First-principles data

We ran LDA on WMo4 (space group I4/m) (+0.5% biaxial strain in the (100) plane) and found that its volume is 15.2 Å³ per atom.

We ran PW91 on La2MnAlO6 (space group P4/mmm) (at 12 GPa) and found that its density of states within about 0.2 eV of the Fermi level is 0.240 states/eV per atom.

We ran HSE06@PBE on KLiTaNbO6 (space group #146) and found that its theoretical smallest direct gap is 4.585 eV.

When MnWCoNi (space group #69) ((001) biaxial strain, ε = -1.5%) is calculated with r²SCAN, the volume is 11.4 Å³ per atom.

When Ni6Li6Zn2SnGe (space group #42) is calculated with LDA, the volume is 11.6 Å³ per atom.

We ran HSE06@PBE on BaAg2S2 (space group #164) ((10-10) biaxial strain, ε = +1.5%) and found that its theoretical band gap is 1.90 eV.

We ran r²SCAN on ScGe2SbTe5 (space group #156) and found that its hole mass (harmonic mean over directions) is 0.082 m_e.

When Zn4Sn2SiGeO12 (space group #146) (at 5 GPa) is calculated with HSE06@PBE, the theoretical smallest direct gap is 3.549 eV.

We ran vdW-DF-cx on Ru2Pt (space group P-3m1) and found that its density of states within about 0.2 eV of the Fermi level is 1.059 states/eV per atom and its mean Fermi velocity is 5.118 10⁵ m/s.

When SiGe2N4 (space group #11) is calculated with HSE, the theoretical smallest direct gap is 4.552 eV.

We ran PBE+U on Rb6Cr2O7 (space group #14) and found that its lattice constant a is 6.930 Å, its lattice constant b is 9.583 Å, its lattice constant c is 11.76 Å and its β of the conventional cell is 124.3 °.

When Ba3Y2S6 (space group #139) (shear strain of +3.38% between the [100] and [001] directions) is calculated with GGA-PBEsol, the mean distance to the nearest neighbour is 2.708 Å, the shortest distance from S to its first shell of neighbours is 2.509 Å and the longest distance from S to its first shell of neighbours is 2.620 Å.

When ordered HgS0.5Se0.5 (space group #156) is calculated with Stillinger-Weber (force field), the lowest optical phonon at the zone centre (negative if imaginary) is 23.63 cm⁻¹.

When titanium(IV) oxide (anatase) is calculated with PBEsol0, the theoretical smallest direct gap is 4.520 eV. Experimentally, it has a smallest direct gap of 3.98 eV (anatase, experiment quoted from earlier work).

When ordered Hf0.5Ti0.5O2 (space group #7) is calculated with mBJ (remark: doubtful), the hole mass (harmonic mean over directions) is 3.175 m_e.

When VReSe4 (space group P-6m2) (at 4.5 GPa) is calculated with rev-vdW-DF2, the lattice constant a is 3.243 Å, the lattice constant c is 11.96 Å, the density is 8.425 g/cm³, the mean distance to the nearest neighbour is 2.488 Å, the shortest distance from V to its first shell of neighbours is 2.452 Å and the longest distance from V to its first shell of neighbours is 2.452 Å.

We ran GGA-PBE on ordered In0.5Al0.5N (space group #156) (+1.5% uniaxial strain parallel to [0001]) and found that its volume is 13.3 Å³ per atom.

We ran r²SCAN on Ti3VO8 (space group #8) (remark: doubtful) and found that its mean electron effective mass is 5.17 electron masses.

When AlIn2GaO6 (space group P-6m2) is calculated with rVV10, the hole mass (harmonic mean over directions) is 2.027 m_e.

We ran r²SCAN on RbKTiCl6 (space group #216) (-0.5% uniaxial strain parallel to [001]) and found that its theoretical band gap is 2.54 eV.

We ran r²SCAN on ScNbO4 (scandium orthoniobate) (space group #65) and found that its theoretical band gap is 2.46 eV. As measured, ScNbO4 (monoclinic wolframite-type, P2/c) has a band gap of 4.8 eV (powder, UV-vis diffuse reflectance).

We ran PET-OMat-S (machine-learned potential) on Cu2ZnSnSe4 (space group Amm2) and found that its volume is 23.9 Å³ per atom. When Cu2ZnSnSe4 (I-42m) is measured, the volume is 22.93 Å³/atom (diffraction).

When BaAlGa (space group #187) is calculated with vdW-DF2, the theoretical band gap is 0.00 eV.

We ran rev-vdW-DF2 on MoSn3S8 (space group R-3m) (remark: doubtful: differences from other cells or methods may come from unequal k-meshes, smearings or other settings) and found that its density of states within about 0.4 eV of the Fermi level is 0.417 states/eV per atom, its spin polarisation near the Fermi level is 26.35 % and its largest spin moment on one atom is 1.048 μB.

When ordered Cd0.75Hg0.25S (space group #156) (-2% uniaxial strain parallel to [11-20]) is calculated with MACE-MPA-0+D3(BJ) (machine-learned potential), the energy relative to the unstrained cell is 1.109 meV/atom and the uniaxial stress, positive in tension is -0.726 GPa.

We ran GGA-PBEsol on Fe2O3 (iron sesquioxide) (space group #167) ((10-10) biaxial strain, ε = +1%) and found that its lattice constant c is 13.34 Å, its density is 6.237 g/cm³, its mean distance to the nearest neighbour is 1.870 Å, its shortest distance from O to its first shell of neighbours is 1.867 Å, its longest distance from O to its first shell of neighbours is 1.954 Å and its strain normal to the (10-10) plane is -1.527 %. In experiments on unstrained Fe2O3 (haematite, R-3c), the density is 5.3 g/cm³ (specific gravity).

We ran r²SCAN on V2O (space group #21) and found that its volume is 11.0 Å³ per atom.

We ran PBE0 on SiO2 (silicon(IV) oxide) (space group #140) and found that its theoretical band gap is 7.37 eV. Experimentally, SiO2 (phase not stated) has a band gap of 8.8 eV.

We ran r²SCAN on NaBiTi2O6 (NBT) (space group #99) and found that its formation energy is -2.64 eV per atom.

When Li2TaSbO6 (space group R3) is calculated with GW (G₀W₀@PBE), the theoretical smallest direct gap is 5.091 eV.

We ran B3LYP on Ba2ZrTiO6 (space group #225) and found that its theoretical band gap is 4.24 eV. Experiment gives Ba2ZrTiO6 (alloy, Pm-3m) a band gap of 3.3 eV (diffuse reflectance).

We ran LAK on C14 YOs2 (space group P63/mmc) and found that its density of states within about 0.4 eV of the Fermi level is 0.843 states/eV per atom.